Computed values

Formula & Symmetry & System & Functional & Remark & Result & lab value \\
\hline
MoS2 & - & sheet, +1.6% biaxial strain in its plane & SevenNet-l3i5 (machine-learned potential) & without LO-TO splitting & highest phonon wavenumber at q = 0 (without LO–TO splitting) 458 cm^-1 & - \\
GeSi7 & Pmm2 & - & PET-OMAD-S (machine-learned potential) & - & lowest optical phonon frequency at Γ (imaginary shown as negative) 100.0 cm^-1 & - \\
GaSc$_5$N$_6$ & Cm & - & DFT-PBEsol & doubtful: it includes the strain energy of another functional's geometry & formation energy from the elements -1.66 eV per atom & - \\
platinum silicide & P6$_3$mc & - & PW91 & doubtful & density of states N(E) averaged over approximately E$_F$ ± 0.2 eV 0.323 states/eV per atom; mean Fermi velocity ⟨v$_F$⟩ 9.365 10⁵ m/s & - \\
Pb$_2$Hg$_2$SeTe$_3$ & Cm & - & DFT-PBE & - & calculated direct gap E$_g$,dir 0.619 eV & - \\
Bi$_3$ScO$_6$ & P3m1 & - & SevenNet-0 (machine-learned potential) & - & lowest optical phonon frequency at Γ (imaginary shown as negative) -71.78 cm^-1 & - \\
HgZnSeTe & P3m1 & - & Stillinger-Weber (force field) & - & polycrystalline shear modulus in the Voigt-Reuss-Hill approximation 19.09 GPa; isotropic Young's modulus in the Voigt–Reuss–Hill (VRH) scheme 51.38 GPa; second-order elastic constant C$_{11}$ 75.99 GPa; second-order elastic constant C$_{12}$ 42.73 GPa; second-order elastic constant C$_{13}$ 42.48 GPa; second-order elastic constant C$_{33}$ 94.37 GPa & - \\
geversite (platinum diantimonide) & - & - & MACE-MPA-0 (machine-learned potential) & - & volume per atom 23.4 Å3/atom & volume = 22.28 Å³/atom (diffraction) \\
Ba2TiSnO6 & Fm-3m & at 2 GPa & DFT (LDA) & - & calculated E$_{gap}$ 3.06 eV & - \\
SbB$_5$N$_6$ & Amm2 & - & PBE+D3 & doubtful & density of states N(E) averaged over approximately E$_F$ ± 0.4 eV 0.221 states/eV per atom & - \\
Sr$_2$TiMnO$_6$ & Fm$\bar{3}$m & +5.4% shear, axes [001] and [110] & DFT (LDA) & - & average nearest-neighbor distance 2.025 Å; shortest bond length from Sr to its first coordination sphere 2.626 Å; longest Sr–X distance (X = first-shell neighbor) 2.747 Å & - \\
Cs3BrI2 & P4/mmm & +0.5% biaxial strain in the (001) plane & MACE-MPA-0 (machine-learned potential) & - & E(ε) − E(0) 0.176 meV/atom; average of the two in-plane principal stresses (tension taken as positive) 0.117 GPa & - \\
Sn$_3$CdO$_4$ & C2/m & (001)-plane biaxial strain: +3.6% & rev-vdW-DF2 & - & length of lattice vector a 5.071 Å; length of lattice vector b 4.800 Å; unit-cell edge length c 22.56 Å; mass density 6.457 g/cc; average nearest-neighbor distance 2.185 Å; shortest bond length from Sn to its first coordination sphere 2.144 Å & - \\
wurtzite BeO & P63mc & +1% biaxial strain in the (0001) plane, other dimensions held & DFT-r2SCAN & - & E(ε) − E(0) 2.415 meV/atom; average of the two in-plane principal stresses (tension taken as positive) 5.546 GPa & - \\
ordered In$_{1.5}$Al$_{0.5}$O$_3$ & R3 & - & MACE-MPA-0+D3(BJ) (machine-learned potential) & - & polycrystalline shear modulus in the Voigt-Reuss-Hill approximation 78.44 GPa; isotropic Young's modulus in the Voigt–Reuss–Hill (VRH) scheme 204.6 GPa; second-order elastic constant C$_{11}$ 309.5 GPa; second-order elastic constant C$_{12}$ 147.8 GPa; second-order elastic constant C$_{13}$ 109.3 GPa; second-order elastic constant C$_{33}$ 241.0 GPa & - \\
Pb4S3Se & R-3m & at 6 GPa & DFT-PBE & - & length of lattice vector a 4.151 Å; unit-cell edge length c 40.65 Å; mass density 8.244 g/cc; average nearest-neighbor distance 2.925 Å; shortest bond length from S to its first coordination sphere 2.914 Å; longest S–X distance (X = first-shell neighbor) 2.916 Å & - \\